1. trigonal Mg3Pb2S6Sn (space group P3m1, #156): HSE calculated lowest direct bandgap 1.304 eV
2. tetragonal Hg2MgTe4Zn (space group I-42m, #121), +1% biaxial strain in the (001) plane: HSE calculated lowest direct bandgap 1.134 eV, E(ε) − E(0) 0.912 meV atom⁻¹, mean in-plane stress (negative in compression) 0.456 GPa
3. C16H12N8Te2 (space group P-1): r2SCAN+D3(BJ) (remark: doubtful) hole conductivity effective mass (directional harmonic mean) 4.159 mₑ
4. hexagonal Co7Ru (space group P-6m2, #187): PBEsol+DMFT largest long-lived d-shell local moment in the paramagnetic state 0.869 μ_B, largest instantaneous d-shell magnetic moment 1.656 μ_B, mass enhancement factor 2.014
5. monoclinic C5RuSe5 (space group C2/c, #15), at 2 GPa: BEEF-vdW hole conductivity effective mass (directional harmonic mean) 0.966 mₑ
6. Ga4TeSeS2, sheet, -0.75% uniaxial strain along a shortest lattice vector: GGA-PBEsol lattice parameter a 3.726 Å, unit-cell parameter b 6.470 Å, ⟨d_NN⟩ 2.404 Å, thickness t measured between outermost atomic centres 5.047 Å, shortest Te nearest-neighbour distance 2.608 Å, distance from tellurium to the furthest atom in its first coordination sphere 2.629 Å
7. LiLa2RuO6 (space group C2/m), -2.4% biaxial strain in the (001) plane: HSE highest spin magnetic moment among all atomic sites 2.105 μ_B, E(ε) − E(0) 11.05 meV atom⁻¹, mean in-plane stress (negative in compression) -6.078 GPa [measured: unstrained LiLa2RuO6 (P21/c): ordered moment = 2.2 μB (for Ru, give or take 0.2, by neutron diffraction)]
8. monoclinic Al4AsP3S8Se8 (space group C2, #5): GGA-PBEsol (remark: doubtful) hole conductivity effective mass (directional harmonic mean) 0.784 mₑ